According to r2SCAN+D3(BJ), N substituting for O (site 3 of 3) in Sn3GeO8 (Immm) (1 in 16) has a computed widest gap near the Fermi level of 1.541 eV and a computed gap between filled and empty levels of 1.541 eV.
According to HSE06 hybrid DFT, Se incorporated on the Te sublattice (SeTe) in wurtzite magnesium telluride (1 of 18 replaced) has a computed widest gap near the Fermi level of 3.256 eV and a computed gap between filled and empty levels of 3.256 eV. Measurements on undoped MgTe (β, wurtzite, P63mc) find a band gap of 3.49 eV (direct).
At the DFT (PBEsol) level, N incorporated on the Se sublattice (NSe) in trigonal Cd2ZnSeTe2 (P3m1, No. 156) (1 of 4 replaced) shows a computed widest gap near the Fermi level of 0.225 eV and a computed gap between filled and empty levels of 0.000 eV.
According to DFT (PBE), monoclinic GaAlO3 (Cc, No. 9) has a computed widest gap near the Fermi level of 3.432 eV and a computed gap between filled and empty levels of 3.432 eV. Measurements on GaAlO3 (alloy, R-3c) find a band gap of 6.45 eV (film, XPS energy-loss onset).
At the rev-vdW-DF2 level, trigonal ordered W0.25Mo0.75Se0.5Te1.5 (P3m1, No. 156) shows a computed widest gap near the Fermi level of 0.580 eV and a computed gap between filled and empty levels of 0.580 eV.
According to DFT (PBEsol), orthorhombic ordered Ba0.5Sr0.5FCl (Imma, No. 74) has a computed widest gap near the Fermi level of 5.513 eV and a computed gap between filled and empty levels of 5.513 eV.
According to r2SCAN+D3(BJ), Sb substituting for Pb in vacancy-ordered double perovskite Cs2PbCl6 (Fm-3m) (1 in 4) has a computed widest gap near the Fermi level of 3.629 eV and a computed gap between filled and empty levels of 0.000 eV.
At the DFT (PBEsol) level, Co incorporated on the Al sublattice (CoAl) in rhombohedral aluminum fluoride (1 of 8 replaced) shows a computed widest gap near the Fermi level of 4.149 eV and a computed gap between filled and empty levels of 0.000 eV. In experiments on undoped AlF3 (R-3c), the band gap is 11.0 eV (approximate value).
At the r2SCAN+rVV10 level, Pb incorporated on the Bi sublattice (PbBi) (next to 6 Se) in monoclinic ordered BiSbSe1.5Te1.5 (Cm, No. 8) (1 of 6 replaced) shows a computed widest gap near the Fermi level of 0.321 eV and a computed gap between filled and empty levels of 0.000 eV.
At the DFT (PBE) level, tetragonal ordered MgS0.5Se0.5 (P-4m2, No. 115) shows a computed widest gap near the Fermi level of 2.750 eV and a computed gap between filled and empty levels of 2.750 eV.
According to HSEsol, Ge incorporated on the Al sublattice (GeAl) (site 3 of 4) in kyanite (Al2SiO5) (1 of 8 replaced) (remark: doubtful: a missing or small moment may come from starting with too little spin, or none) has a computed widest gap near the Fermi level of 4.260 eV, a computed gap between filled and empty levels of 0.000 eV, a net spin moment of the cell of 0.000 μB and a largest spin moment on one atom of 0.000 μB. In the lab, undoped Al2SiO5 (kyanite, P-1) shows a band gap of 9.4 eV (300 K, normal-incidence specular reflectance).
According to DFT (PBEsol), Al incorporated on the Zn sublattice (AlZn) in zinc-blende ZnTe (1 of 16 replaced) has a computed widest gap near the Fermi level of 1.191 eV and a computed gap between filled and empty levels of 0.000 eV. In experiments on undoped ZnTe (F-43m), the band gap is 2.39 eV (2 K).
At the r2SCAN meta-GGA level, YLuCl6 (P-6) shows a computed widest gap near the Fermi level of 4.328 eV and a computed gap between filled and empty levels of 4.328 eV.
According to DFT (PBE), a freestanding sheet of W3S4Se2 has a computed widest gap near the Fermi level of 1.733 eV and a computed gap between filled and empty levels of 1.733 eV.
According to rSCAN, tetragonal K2TaSbO6 (P4/mmm, No. 123) has a computed widest gap near the Fermi level of 1.321 eV and a computed gap between filled and empty levels of 1.321 eV.
According to HSE06@PBE, a neutral S monovacancy (VS) (site 2 of 2) in trigonal SnSSe (P3m1, No. 156) (24-atom supercell) has a computed widest gap near the Fermi level of 1.095 eV and a computed gap between filled and empty levels of 1.095 eV. In the lab, SnSSe (alloy, P-3m1) shows a band gap of 1.59 eV (nanostructure, diffuse reflectance).
According to mBJ, Cu substituting for Zn in ZnF2 (Pbcn) (25% Cu) (remark: doubtful) has a computed widest gap near the Fermi level of 3.223 eV. Experiment gives undoped ZnF2 (P42/mnm) a band gap of 7.0 eV.
At the HSE06@PBE level, Hf incorporated on the Zr sublattice (HfZr) in ferroelectric orthorhombic zirconia (1 of 8 replaced) shows a computed widest gap near the Fermi level of 5.916 eV and a computed gap between filled and empty levels of 5.916 eV. Experiment gives undoped ZrO2 (phase not stated) a band gap of 5.8 eV (indirect).
At the HSE06@PBE level, N incorporated on the O sublattice (NO) (6-fold site) in orthorhombic Na3BiO4 (Cmmm, No. 65) (ε_biaxial = -0.8%, strain plane (001) in the ordered-cell basis, N doping level 25%) shows a computed widest gap near the Fermi level of 1.538 eV, a computed gap between filled and empty levels of 1.329 eV, a net spin moment of the cell of 1 μB and a largest spin moment on one atom of 0.276 μB. Measurements on undoped Na3BiO4 (monoclinic, P2/c) find a band gap of 2.61 eV (powder).
At the DFT-LDA level, Li3Sb (Fm-3m) shows a computed widest gap near the Fermi level of 0.725 eV and a computed gap between filled and empty levels of 0.725 eV. When it is measured, the band gap is 1.25 eV (β).
At the HSE06@PBE level, GaAlN2 (C222) (under -0.5% of biaxial strain in the (110) plane ({100} on the underlying cubic axes)) shows a computed widest gap near the Fermi level of 3.975 eV and a computed gap between filled and empty levels of 3.975 eV.
According to HSE06 hybrid DFT, a neutral Ge self-interstitial (Ge_i) in zinc-blende Si0.5Ge0.5 (F-43m, No. 216) (54-atom supercell) has a computed widest gap near the Fermi level of 0.939 eV and a computed gap between filled and empty levels of 0.939 eV. Experimentally, Si0.5Ge0.5 (alloy, amorphous) has an optical gap of 1.45 eV (film, hydrogenated a-Si,Ge:H, about 50 at.% Ge, glow discharge, Tauc plot).
According to PBE+D3(BJ), Bi incorporated on the Sr sublattice (BiSr) (14-fold site) in anti-Ruddlesden-Popper Sr4Sb2O (Bi doping level: 25%) has a computed widest gap near the Fermi level of 0.331 eV and a computed gap between filled and empty levels of 0.000 eV.
According to r2SCAN meta-GGA, P incorporated on the S sublattice (PS) (site 4 of 4) in trigonal ordered ZnS0.5Se0.5 (P3m1, No. 156) (P doping level: 25%) has a computed widest gap near the Fermi level of 1.196 eV and a computed gap between filled and empty levels of 0.000 eV.